In the lab, Cs2AgBiCl6 (Fm-3m) shows a band gap of 2.77 eV (cubic double perovskite, powder, optical absorption). HSE06@PBE gives elpasolite Cs2AgBiCl6 a calculated energy band gap of 2.76 eV.
HSE06+D3(BJ) predicts that Pt3TeSSe4 (P3m1) (+2% biaxial strain in (0001), no Poisson relaxation) (remark: doubtful: it relaxed to a cell whose proportions differ from the given one's by over 8%) has a calculated energy band gap of 0.00 eV.
GW (G₀W₀@HSE06) gives CsAlH2 (Cmcm) a calculated energy band gap of 2.17 eV.
HLE17 gives InAl3NAs3 (P3m1) a calculated energy band gap of 0.00 eV.
DFT (LDA) predicts that Sc2InGaN4 (Cmmm) (+3.6% (100) biaxial strain) has a calculated energy band gap of 0.00 eV.
HSE06+D3(BJ) predicts that LaY3TeSe3At4 (Cm) has a calculated energy band gap of 2.45 eV.
hybrid DFT (HSE06) predicts that AuRhIn2 (P4/mmm) has a calculated energy band gap of 0.00 eV.
DFT (r2SCAN) predicts that Sc3InAl2N6 (P-3m1) (using the Sc3GaAl2N6 cell parameters) has a calculated energy band gap of 1.50 eV.